| formula | symmetry | case | functional | remark | result | expt. |
|---|---|---|---|---|---|---|
| silicon(IV) oxide (SiO2) | P212121, No. 19 | - | HSE06 hybrid DFT | - | theoretical max. energy gap near E_F 7.401 eV; theoretical highest occupied to lowest unoccupied eigenvalue gap 7.401 eV | SiO2 (amorphous): band gap = 8.9 eV (approximate) |
| Mg3Nb6O11 | P-3m1, No. 164 | - | PBE0-1/3 | - | theoretical max. energy gap near E_F 2.623 eV; theoretical highest occupied to lowest unoccupied eigenvalue gap 2.623 eV | - |
| Rb2B2Se7 | P-1, No. 2 | carbon-on-boron substitution, site fraction 1/8 | DFT (PBEsol) | doubtful: the moment doesn't fit the electron count, so bands are partly filled on this k-mesh | theoretical max. energy gap near E_F 1.055 eV; theoretical highest occupied to lowest unoccupied eigenvalue gap 0.000 eV | - |
| Cs4Cl3Br | Cmmm, No. 65 | - | HSE06 hybrid DFT | - | theoretical max. energy gap near E_F 5.741 eV; theoretical highest occupied to lowest unoccupied eigenvalue gap 5.741 eV | - |
| hafnium trisulphide (HfS3) | P21/m, No. 11 | zinc-on-sulfur substitution (site 2 of 3), site fraction 1/24 | PBE0 | doubtful | theoretical max. energy gap near E_F 1.646 eV | undoped HfS3 (ZrSe3 type, P21/m): optical gap = 2.8 eV (optical absorption) |
| MgPb3SnS5 | Cm, No. 8 | - | MS1 | - | theoretical max. energy gap near E_F 0.642 eV; theoretical highest occupied to lowest unoccupied eigenvalue gap 0.642 eV | - |
| monoclinic yttrium sesquioxide | - | barium-on-yttrium substitution (site 2 of 3), site fraction 1/12 | DFT (PBEsol) | - | theoretical max. energy gap near E_F 3.767 eV; theoretical highest occupied to lowest unoccupied eigenvalue gap 0.069 eV | undoped Y2O3 (bixbyite, Ia-3): band gap = 5.5 eV |
| KTlCl2 | R3m, No. 160 | europium-on-potassium substitution, site fraction 1/7 | DFT (PBEsol) | - | theoretical max. energy gap near E_F 2.793 eV; theoretical highest occupied to lowest unoccupied eigenvalue gap 0.031 eV | - |
| Fr2PtCl6 | Fm-3m, No. 225 | sulfur-on-chlorine substitution, site fraction 1/24 | HSE06 hybrid DFT | doubtful | theoretical max. energy gap near E_F 1.863 eV | - |
| Cd4SSe3 | P3m1, No. 156 | neutral sulfur vacancy (site 2 of 2), periodic cell with 48 atoms | DFT-LDA | - | theoretical max. energy gap near E_F 0.545 eV; theoretical highest occupied to lowest unoccupied eigenvalue gap 0.545 eV | - |
| NbSi7N8O4 | P1 | far pair | HISS | doubtful | theoretical max. energy gap near E_F 2.773 eV | - |
| trirutile-type nickel tantalate | - | - | MS0 | - | theoretical max. energy gap near E_F 2.506 eV; theoretical highest occupied to lowest unoccupied eigenvalue gap 2.506 eV | - |